{"compound": "marcasite-type RuSb₂", "space_group": "Pnnm, orthorhombic", "method": "DFT-r2SCAN", "unit-cell parameter a [Å]": 5.976, "b-axis length [Å]": 6.715, "unit-cell edge length c [Å]": 3.213, "theoretical density [g/cm³]": 8.875, "mean nearest-neighbour distance [Å]": 2.643, "minimum nearest-neighbour distance [Å]": 2.643, "experimental value": "a = 5.951, b = 6.674, c = 3.179 Å (X-ray diffraction, on the paper's own axes), density = 9.18 g/cm³ (loellingite, 298 K)"}
{"compound": "Sn3GeO8", "space_group": "Immm", "system": "Ga substituting for Sn (site 2 of 2), 1 in 6", "method": "DFT (LDA)", "unit-cell parameter a [Å]": 6.178, "b-axis length [Å]": 6.532, "unit-cell edge length c [Å]": 6.569, "avg. dopant–NN distance (6 neighbors) [Å]": 1.988, "relative variation of the volume per atom [%]": -1.732}
{"compound": "Zr6VTe2", "space_group": "P-62m", "method": "DFT-r2SCAN", "unit-cell parameter a [Å]": 7.799, "unit-cell edge length c [Å]": 3.709, "theoretical density [g/cm³]": 7.253, "mean nearest-neighbour distance [Å]": 2.849, "average distance d_avg from Zr to the 2 nearest atoms [Å]": 2.829}
{"compound": "In₂AlN₃", "space_group": "P3m1, trigonal", "method": "DFT-PBEsol", "unit-cell parameter a [Å]": 3.377, "unit-cell edge length c [Å]": 8.364}
{"compound": "cubic HgTe", "space_group": "F4̄3m, cubic", "method": "DFT-PBEsol", "unit-cell parameter a [Å]": 6.510, "theoretical density [g/cm³]": 7.902, "mean nearest-neighbour distance [Å]": 2.819, "average distance d_avg from Hg to the 4 nearest atoms [Å]": 2.819, "experimental value": "a = 6.43 Å (300 K), density = 8.09 g/cm³ (cubic)"}
{"compound": "Ga6N5P", "space_group": "P3m1", "system": "Ge substituting for N (site 2 of 5), 1 in 15", "method": "DFT-r2SCAN", "unit-cell parameter a [Å]": 3.322, "unit-cell edge length c [Å]": 16.57, "avg. dopant–NN distance (4 neighbors) [Å]": 2.274, "relative variation of the volume per atom [%]": 4.038}
{"compound": "β-brass (CuZn)", "method": "DFT-PBEsol", "unit-cell parameter a [Å]": 2.906, "experimental value": "a = 2.945 Å (CsCl type)"}
{"compound": "Mg₂AlNbO₆", "space_group": "R3, rhombohedral", "system": "iron dopant on a magnesium site (Fe_{Mg}) (site 2 of 2), 1 out of 8", "method": "DFT-PBE", "unit-cell parameter a [Å]": 5.093, "unit-cell edge length c [Å]": 13.99, "avg. dopant–NN distance (6 neighbors) [Å]": 2.141, "relative variation of the volume per atom [%]": 0.214}
{"compound": "ScGa₂AlN₄", "space_group": "P4̄2m, tetragonal", "system": "silicon dopant on a gallium site (Si_{Ga}), 1 out of 8", "method": "DFT-PBEsol", "unit-cell parameter a [Å]": 4.558, "unit-cell edge length c [Å]": 4.522, "avg. dopant–NN distance (4 neighbors) [Å]": 1.786, "relative variation of the volume per atom [%]": -0.793}
{"compound": "ScGaAl₂As₄", "space_group": "I4/mmm, tetragonal", "system": "carbon dopant on an arsenic site (C_{As}) (next to 2 Al, 2 Ga and 2 Sc), 1 out of 16", "method": "DFT-PBEsol", "unit-cell parameter a [Å]": 5.277, "unit-cell edge length c [Å]": 10.68, "avg. dopant–NN distance (6 neighbors) [Å]": 2.195, "relative variation of the volume per atom [%]": -2.225}
{"compound": "ferroelectric LiNbO3", "space_group": "R3c", "system": "Mg substituting for Li, 1 in 8", "method": "DFT-PBE", "unit-cell parameter a [Å]": 5.197, "unit-cell edge length c [Å]": 14.02, "avg. dopant–NN distance (6 neighbors) [Å]": 2.121, "relative variation of the volume per atom [%]": 0.559}
{"compound": "Ruddlesden–Popper Cs₂CdCl₄", "method": "DFT-PBE", "unit-cell parameter a [Å]": 5.384, "unit-cell edge length c [Å]": 17.11, "theoretical density [g/cm³]": 3.482, "mean nearest-neighbour distance [Å]": 2.899, "average Cl nearest-neighbor distance [Å]": 2.655, "experimental value": "a = 5.26, c = 16.88 Å (diffraction)"}
{"compound": "AgCrSe₂", "space_group": "R3m, rhombohedral", "system": "cobalt dopant on a silver site (Co_{Ag}), +1% (0001) epitaxial strain, dopant fraction 1/7", "method": "DFT-PBE", "unit-cell parameter a [Å]": 3.792, "unit-cell edge length c [Å]": 20.59, "avg. dopant–NN distance (5 neighbors) [Å]": 2.537, "relative variation of the volume per atom [%]": -1.517}
{"compound": "InAlAsSb", "space_group": "P2221", "method": "DFT-PBE", "unit-cell parameter a [Å]": 6.184, "b-axis length [Å]": 6.197, "unit-cell edge length c [Å]": 6.175}
{"compound": "Al₂O₃", "system": "(0001) slab, thickness ≈ 9 Å", "method": "DFT-PBEsol", "unit-cell parameter a [Å]": 4.792, "mean nearest-neighbour distance [Å]": 1.800, "vertical distance between the top and bottom atoms [Å]": 6.649}
{"compound": "GeSi₃O₈", "space_group": "Immm, orthorhombic", "system": "silver dopant on a silicon site (Ag_{Si}) (site 2 of 2), 1 out of 9", "method": "DFT-PBE", "unit-cell parameter a [Å]": 5.571, "b-axis length [Å]": 6.115, "unit-cell edge length c [Å]": 6.202, "avg. dopant–NN distance (6 neighbors) [Å]": 2.017, "relative variation of the volume per atom [%]": 4.070}